First-principles data

Task: estimate the vdW-DF3-opt1 result for tetragonal GeSc2Te4 [#119].
Answer: average volume per atom 28.3 Å³ per atom

Task: estimate the DFT (r2SCAN) result for corundum-type In2O3 [R-3c].
Answer: average volume per atom 12.8 Å³ per atom
Measurements on it find a volume of 12.61 Å³/atom (diffraction).

Task: estimate the DFT (r2SCAN) result for orthorhombic Na4TlI5 [#71].
Answer: average volume per atom 36.1 Å³ per atom

Task: estimate the DFT (PBEsol) result for monoclinic YSc2Hf3CN5 [#8].
Answer: average volume per atom 11.9 Å³ per atom

Task: estimate the hybrid DFT (HSE06) result for cubic FeIrMnAl [#216] (remark: doubtful).
Answer: average volume per atom 14.0 Å³ per atom

Q: What does DFT (PBEsol) give for Zr6In2N [Fm-3m]?
A: The average volume per atom is 19.7 Å³ per atom.

Task: estimate the PET-OMat-S (machine-learned potential) result for tetragonal Ti2Co2Cu [#127].
Answer: average volume per atom 13.3 Å³ per atom

Q: What does DFT (PBEsol) give for tetragonal Ni4Cu [#87]?
A: The average volume per atom is 10.5 Å³ per atom.

Task: estimate the PET-MAD-S 1.6 (machine-learned potential) result for monoclinic Pd8Al2Sb [#12].
Answer: average volume per atom 15.3 Å³ per atom

Q: What does DFT (r2SCAN) give for VMoPd [P4/nmm]?
A: The average volume per atom is 14.6 Å³ per atom.

Q: What does hybrid DFT (HSE06) give for tetragonal Ba2Mg2P2O [#139]?
A: The average volume per atom is 22.3 Å³ per atom.

Q: What does DFT (PBEsol) give for rhombohedral LiCu3 [#166]?
A: The average volume per atom is 11.4 Å³ per atom.

Task: estimate the SevenNet-l3i5+D3(BJ) (machine-learned potential) result for DyNbO4 [C2/c].
Answer: average volume per atom 12.4 Å³ per atom

Q: What does DFT (PBEsol) give for tetragonal Mg4Hf3ZrNi8 [#139]?
A: The average volume per atom is 14.6 Å³ per atom.

Q: What does DFT-LDA give for tetragonal CsAgF3 [#140]?
A: The average volume per atom is 16.3 Å³ per atom.
Experiment gives it a volume of 17.94 Å³/atom (diffraction).

Q: What does DFT (r2SCAN) give for tetragonal AlPt5P [#123]?
A: The average volume per atom is 15.0 Å³ per atom.

Task: estimate the PET-OMat-S (machine-learned potential) result for monoclinic Ba3Si2As4 [#15].
Answer: average volume per atom 31.4 Å³ per atom
In the lab, it shows a volume of 30.00 Å³/atom (diffraction).

Q: What does PET-OMat-S (machine-learned potential) give for orthorhombic Hf2WTiO8 [#44]?
A: The average volume per atom is 12.1 Å³ per atom.

Q: What does MACE-MPA-0 (machine-learned potential) give for Y3RhAg2Ga3 [P-62m]?
A: The average volume per atom is 21.0 Å³ per atom.

Q: What does DFT (r2SCAN) give for tetragonal ZrSe [#129]?
A: The average volume per atom is 20.9 Å³ per atom.

Q: What does hybrid DFT (HSE06) give for tetragonal KNa2NiO2 [#139]?
A: The average volume per atom is 16.5 Å³ per atom.

Q: What does DFT (PBEsol) give for monoclinic HfNbNiSi2 [#12]?
A: The average volume per atom is 14.6 Å³ per atom.

Q: What does SevenNet-0 (machine-learned potential) give for orthorhombic TaIr [#51]?
A: The average volume per atom is 16.2 Å³ per atom.
Measurements on TaIr (Pmma) find a volume of 15.47 Å³/atom (diffraction).

Q: What does DFT (r2SCAN) give for monoclinic LuGe [#11]?
A: The average volume per atom is 21.0 Å³ per atom.

Q: What does hybrid DFT (HSE06) give for SrCa2PSb [P4mm]?
A: The average volume per atom is 35.0 Å³ per atom.

Q: What does PET-MAD-S 1.6+D3(BJ) (machine-learned potential) give for tetragonal CaSnSeS [#119]?
A: The average volume per atom is 25.0 Å³ per atom.

Task: estimate the PET-OMat-S (machine-learned potential) result for tetragonal IrFe4Ru4 [#139].
Answer: average volume per atom 12.3 Å³ per atom

Q: What does MACE-MPA-0+D3(BJ) (machine-learned potential) give for monoclinic Sn2SiGeO6 [#12]?
A: The average volume per atom is 12.8 Å³ per atom.

Q: What does r²SCAN+D3(BJ) give for rhombohedral Hf3N4 [#166]?
A: The average volume per atom is 11.9 Å³ per atom.
Experimentally, Hf3N4 (I-43d) has a volume of 10.75 Å³/atom (diffraction).

Task: estimate the PET-OMAD-S+D3(BJ) (machine-learned potential) result for monoclinic CaV2O6 [#15].
Answer: average volume per atom 15.4 Å³ per atom

Q: What does hybrid DFT (HSE06) give for cubic CsKSiH6 [#216]?
A: The average volume per atom is 15.6 Å³ per atom.

Task: estimate the SevenNet-0 (machine-learned potential) result for tetragonal Sn2SeTe [#141].
Answer: average volume per atom 30.4 Å³ per atom